First-principles data

cubic gadolinium oxide | r²SCAN | calculated band gap 3.9 eV; vs experiment: band gap 5.2 eV
cubic Ho$_{2}$Ti$_{2}$O$_{7}$ (holmium titanate) (Fd$\bar{3}$m) | HSE06 (remark: 4f levels left out) | calculated band gap 4.5 eV
orthorhombic PbTi$_{2}$O$_{6}$ (Pbcn) | G0W0 with spin-orbit coupling | calculated band gap 3.2 eV
rhombohedral Ca$_{3}$MnO$_{4}$ (R$\bar{3}$m) | HSE06 | calculated band gap 4.3 eV
rhombohedral Y$_{2}$W$_{2}$O$_{7}$ (R3m) | HSE06 | calculated band gap 0.1 eV
orthorhombic Y$_{2}$HfO$_{5}$ (Cmcm) | HSE06+D3 | calculated band gap 5.9 eV
monoclinic Na$_{2}$Cu$_{2}$HfS$_{4}$ (C2/m) | HSE06 | calculated band gap 0.9 eV
triclinic Sc$_{4}$Al$_{4}$O$_{11}$ (P1) | HSE06 | calculated band gap 2.6 eV
tetragonal Tl$_{2}$InGaTe$_{4}$ (I$\bar{4}$2m) | r2SCAN+rVV10 | calculated band gap 0.7 eV; vs experiment: Tl2InGaTe4 (alloy, I4/mcm): band gap 0.85 eV (thermal gap from resistivity and Hall carrier density)
orthorhombic CeV$_{2}$O$_{5}$ (Pbam) | HSE06 | calculated band gap 1.4 eV
monoclinic Ba$_{7}$Pt$_{5}$ (C2/m) | r²SCAN | calculated band gap 0.0 eV
orthorhombic Pd$_{2}$As (Cmc2$_{1}$) | r²SCAN | calculated band gap 0.0 eV; vs experiment: Pd2As (Fe2P type (C22), P-62m): band gap 0 eV (a metal, no gap)
TaFe4Ir (F-43m) | r²SCAN | calculated band gap 0.0 eV
Mg4Se3S (R3m) | HSE06 | calculated band gap 3.6 eV
Ba2Al2Br (P63/mmc) | r2SCAN+rVV10 | calculated band gap 0.0 eV
CaO (Pm-3m) | HSE06 | calculated band gap 4.5 eV; vs experiment: CaO (rocksalt, Fm-3m): band gap 6.9 eV
In4SnS8 (R3m) | r2SCAN+rVV10 | calculated band gap 0.8 eV; vs experiment: In4SnS8 (Fd-3m): band gap 2.0 eV (approximate)
rhombohedral InGaAsP (R3m) | HSE06+D3 | calculated band gap 0.8 eV
double perovskite lanthanum magnesium titanate | HSE06 | calculated band gap 5.0 eV
tetragonal AgGaTe$_{2}$ (silver gallium telluride) (I$\bar{4}$2d) | HSE06 with spin-orbit coupling | calculated band gap 1.0 eV; vs experiment: band gap 1.32 eV
Ca4ZrN4 (P-1) | HSE06 | calculated band gap 2.1 eV
tetragonal SrLa$_{2}$Se$_{4}$ (I$\bar{4}$2d) | r2SCAN+rVV10 | calculated band gap 2.2 eV
Cu2AlBS4 (I-4) | TASK | calculated band gap 2.6 eV
monoclinic YCu$_{2}$Te$_{3}$ (C2/m) | HSE06 | calculated band gap 0.0 eV